| formula | space group | case | method | result | expt. |
|---|---|---|---|---|---|
| PaNS | P4/nmm | no spin | r2SCAN+rVV10 | volume 16.2 Å³ per atom | - |
| hexagonal Na2Zn6O7 | P-6 | - | r²SCAN | calculated band gap 1.47 eV | - |
| cubic Cs2PbI4 | Fd-3m | - | GGA-PBE | volume 63.0 Å³ per atom | - |
| cubic CaMgNiH4 | P213 | - | r²SCAN | density 2.81 g/cm³; energy above competing phases -26 meV/atom; cohesive energy 3.02 eV/atom | - |
| rhombohedral PbHfO3 | R3c | compare: mixture | RPBE | volume in RPBE 15.13 Å³ per atom; formation energy in RPBE -2.356 eV per atom | PbHfO3 (Pbam): volume 14.12 Å³/atom (diffraction) |
| FeOsAs4 | P21212 | - | r²SCAN | formation energy -0.19 eV per atom | - |
| orthorhombic CoGeO3 | Fdd2 | - | r2SCAN+U | formation energy -1.58 eV per atom | - |
| orthorhombic SrCrU2N5 | Immm | - | r²SCAN | net magnetic moment 0.00 μB per atom | - |
| CH3B3O3 | C2 | - | GGA-PBE | density 0.96 g/cm³; energy above competing phases 86 meV/atom; cohesive energy 5.49 eV/atom | - |
| orthorhombic SrMn2O4 | C2221 | - | r2SCAN+U+rVV10 | largest atomic moment 3.29 μB; magnetisation 0.00 T; lead of parallel spins over the best other order -21 meV per magnetic atom | - |
| orthorhombic Sr2Fe2O5 | Fdd2 | - | r2SCAN+U | formation energy -2.29 eV per atom | Sr2Fe2O5 (Ima2): formation enthalpy -509.6 kcal/mol, or -2.455 eV/atom (298 K) |
| hexagonal BaCo2In9 | P6/mmm | - | r²SCAN | density 7.59 g/cm³; energy above competing phases 15 meV/atom; cohesive energy 2.96 eV/atom; states at Fermi level 0.18 per eV per atom | - |